hybrid DFT (HSE06) predicts that tetragonal CaAgIn5 in P4/mmm has a calculated Eg of 0.00 eV. DD-r²SCANH predicts that orthorhombic SrCaZnAs2 in Cmc21 (ε_biax = +0.8% in the (100) plane) has a calculated Eg of 1.61 eV. hybrid DFT (HSE06) predicts that rhombohedral MgCd4Se5 in R3m has a calculated Eg of 1.73 eV. DD-r²SCANH predicts that tetragonal Al7NP6 in I-4m2 (with the lattice vectors of Ga7NP6) has a calculated Eg of 2.48 eV. DFT-PBEsol gives cubic ReGe in P213 a calculated Eg of 0.00 eV. DD-RSH-CAM+SOC gives CsAuTe3 in C2/c a calculated Eg of 1.39 eV. DSH gives Ga2NP in P-4m2 a calculated Eg of 1.51 eV. hybrid DFT (HSE06) predicts that SrCO3 in C2/m has a calculated Eg of 6.13 eV. HISS predicts that tetragonal VZnAl2 in I-4m2 has a calculated Eg of 0.00 eV. optB86b-vdW predicts that Ruddlesden–Popper Sr3Ti2O7 in I4/mmm (sheared by +0.75% between the [100] and [001] axes) has a calculated Eg of 1.93 eV. When unstrained Sr3Ti2O7 (layered perovskite, I4/mmm) is measured, the band gap is 3.2 eV. HSE12 gives orthorhombic Al4P2AsSb in Amm2 (+1.5% (001) biaxial strain, out-of-plane dimension fixed) a calculated Eg of 1.44 eV. hybrid DFT (HSE06) gives tetragonal PdNi2Ga in P4/mmm (with the lattice vectors of PdNi2Al) a calculated Eg of 0.00 eV. DFT (r2SCAN) predicts that ScAuTe2 in R3m (remark: doubtful: the gap is so narrow that the bands may be crossed or inverted) has a calculated Eg of 0.13 eV. evGW0@PBEsol predicts that chalcopyrite zinc silicon diarsenide has a calculated Eg of 1.44 eV. Experiment gives it a band gap of 1.74 eV. r²SCAN+D3(BJ) predicts that monoclinic Mg2BrI3 in Pm has a calculated Eg of 4.20 eV. RS-DDH gives pyrite-type zinc dioxide (ε_biax = +3% in the (001) plane) a calculated Eg of 5.18 eV. Measurements on ZnO2 (Pa-3) find a band gap of 4.6 eV (nanostructure, optical absorption). DFT-PBEsol predicts that triclinic PdPtTe10 in P-1 has a calculated Eg of 0.00 eV. vdW-DF predicts that half-Heusler LuNiSb (at a pressure of 4 GPa) has a calculated Eg of 0.28 eV. r²SCAN+SOC predicts that orthorhombic BaPdSn3 in Fmm2 has a calculated Eg of 0.00 eV. DD-r²SCANH gives monoclinic Li2GaRhO4 in P2/m (with the lattice vectors of Li2InRhO4) a calculated Eg of 4.01 eV. DFT (r2SCAN) predicts that tetragonal Hf4PtPd in P4/mmm (under uniaxial strain of +2.4% in the [001] direction) has a calculated Eg of 0.00 eV. r²SCAN+rVV10 gives tetragonal In2Pd3Zn in P4/mmm (with the lattice vectors of Mg2Pd3Zn) a calculated Eg of 0.00 eV. r²SCAN+rVV10 predicts that tetragonal NiCu3 in P4/mmm has a calculated Eg of 0.00 eV. In the lab, Cu0.75Ni0.25 (alloy, Fm-3m) shows a band gap of 0 eV (metallic, no gap). HISS+SOC gives L12 Pt3Sn in Pm-3m (+1% (111) biaxial strain, out-of-plane dimension fixed) a calculated Eg of 0.00 eV. HISS gives orthorhombic NbPt2 in Immm a calculated Eg of 0.00 eV. HISS predicts that tetragonal Ni2AuAg3 in P4/mmm has a calculated Eg of 0.00 eV. HISS predicts that monoclinic RaS2 in C2/c (+1.6% (001) biaxial strain, out-of-plane dimension fixed) has a calculated Eg of 3.46 eV. hybrid DFT (HSE06) gives LiTlCl2 in Cmcm a calculated Eg of 4.22 eV. HSE06+D3(BJ) gives monoclinic SrSb2O4 in C2/m a calculated Eg of 3.97 eV. SCAN0 gives rhombohedral SnGe3O6 in R3 a calculated Eg of 4.85 eV. DFT-PBEsol gives orthorhombic Al4PAs3 in Amm2 (at a pressure of 6 GPa) a calculated Eg of 1.03 eV. DD-PBE0 predicts that monoclinic NKN in Pm has a calculated Eg of 3.73 eV.